Calculated properties

Sc$_{2}$AlN$_{3}$ (P$\bar{3}$m1, no. 164) by LAK => cell volume per atom 11 Å3/atom
ordered Hf$_{0.5}$Zr$_{0.5}$GeO$_{4}$ (I$\bar{4}$, no. 82) by DFT (PBE) => E$_{form}$ -2.6 eV/atom
InLiS$_{2}$ (Pmmm, no. 47) by DFT (PBEsol) => cell volume per atom 24 Å3/atom [experiment: InLiS2 (Pna21): volume 22.43 Å³/atom (diffraction)]
CrMo$_{2}$WN$_{4}$ (P3m1, no. 156) by MACE-MPA-0 (machine-learned potential) => cell volume per atom 10 Å3/atom
ZrSi (Fm$\bar{3}$m, no. 225) by DFT-LDA => polycrystalline longitudinal sound velocity 6.106 km s⁻¹, shear sound speed (polycrystalline) 3.161 km s⁻¹, Θ$_{D}$ (elastic) 397.5 K
InSc$_{4}$Y$_{2}$N$_{7}$ (R3m, no. 160), (11$\bar{2}$0) biaxial strain, ε = +2% by DFT (PBE) (remark: doubtful: the gap is so narrow that the bands may be inverted) => conduction-band effective mass 0.31 m0
HfZrN2I2, sheet by DFT-LDA => cell parameter a 3.652 Å, nearest-neighbor distance averaged over all atoms 2.425 Å, out-of-plane distance between the outermost atoms 6.852 Å
LiAsCr$_{4}$O$_{8}$ (I$\bar{4}$m2, no. 119), (001) biaxial strain, ε = -0.5% by PET-OMat-S (machine-learned potential) (remark: doubtful) => energy relative to the unstrained structure 0.370 meV/atom, mean in-plane stress σ$_{∥}$ (positive = tensile) -1.052 GPa
CuLaOSe (P4/nmm, no. 129), (110) biaxial strain, ε = -1% by DFT (PBEsol) => static dielectric constant κ 20
Ni$_{3}$PdSi$_{4}$ (Pm, no. 6), ε_[100] = -1%, uniaxial by DFT (PBE) => longest Ni–X distance (X = first-shell neighbor) 2.791 Å, average transverse strain 0.324 %
PtBe$_{12}$ (I4/mmm, no. 139) by DFT (PBE) => cell parameter a 7.244 Å, cell parameter along the c axis 4.184 Å, theoretical density 4.587 g/cc, nearest-neighbor distance averaged over all atoms 2.159 Å [experiment: a = 7.237, c = 4.252 Å (ThMn12 type), density 4.521 g/cm³ (X-ray density)]
WMo3O12, sheet, -2% biaxial strain in its plane by DFT-LDA (remark: doubtful) => ionization energy 8.8 eV
In$_{2}$CdSiO$_{6}$ (P$\bar{6}$m2, no. 187) by r2SCAN meta-GGA => E$_{form}$ -1.7 eV/atom
CdKI$_{3}$ (Pm$\bar{3}$m, no. 221), pressure: 6 GPa by WC => DOS within ~0.2 eV of E$_{F}$ 0.215 states/eV per atom
AlInPd (F$\bar{4}$3m, no. 216) by SevenNet-0 (machine-learned potential) => bulk elastic modulus 91 GPa
AlScSb$_{2}$ (P4/mmm, no. 123) by r2SCAN meta-GGA => E$_{form}$ -0.5 eV/atom